Computed values

YMn6Al6 in Immm by GGA-PBE => maximum site-projected spin moment 1.890 μB
Pb2NiWO6 in Fm-3m by r²SCAN => maximum site-projected spin moment 1.700 μB
Bi$_2$FeAlO$_6$ in R3 by GGA-PBE => maximum site-projected spin moment 3.957 μB
VTaO$_4$ in P$\bar{4}$m2, at 4.5 GPa by GGA-PBEsol => maximum site-projected spin moment 1.830 μB
GdCdBi$_2$ in P6/mmm by PBE+U => maximum site-projected spin moment 6.960 μB
V$_3$MnP$_4$O$_{16}$ in Pm by PBE+U => maximum site-projected spin moment 4.580 μB
Hf$_2$V$_3$Si in P6$_3$/mmc by GGA-PBE => maximum site-projected spin moment 0.000 μB
westerveldite (FeAs) by LAK => maximum site-projected spin moment 1.924 μB; vs measured: ordered moment 0.5 μB (orthorhombic MnP-type, powder, for Fe, 12 K, neutron diffraction)
SrY$_2$FeO$_5$ in P4/mbm by PBE+U => maximum site-projected spin moment 3.680 μB
Ba$_2$NdSbO$_6$ in R$\bar{3}$, -2.4% axial strain in the [0001] direction by GGA-PBE => maximum site-projected spin moment 2.969 μB
TiMnO3F2 in P21/m by r²SCAN => maximum site-projected spin moment 3.510 μB
LiCr$_2$InF$_8$ in I422 by GGA-PBE (remark: doubtful) => maximum site-projected spin moment 3.037 μB, m$_h$* (harmonic average over directions) 5.091 mₑ
K$_6$IrCrF$_{12}$ in R$\bar{3}$m, at 8 GPa by r²SCAN => maximum site-projected spin moment 2.729 μB
CoNiBr$_4$, nanosheet by GGA-PBEsol => maximum site-projected spin moment 2.368 μB
VGa$_3$ in Pm$\bar{3}$n by GGA-PBEsol (remark: not the ground state) => maximum site-projected spin moment 1.829 μB
MgCoO2 in Pmn21 by HSE (remark: not the ground state) => maximum site-projected spin moment 2.518 μB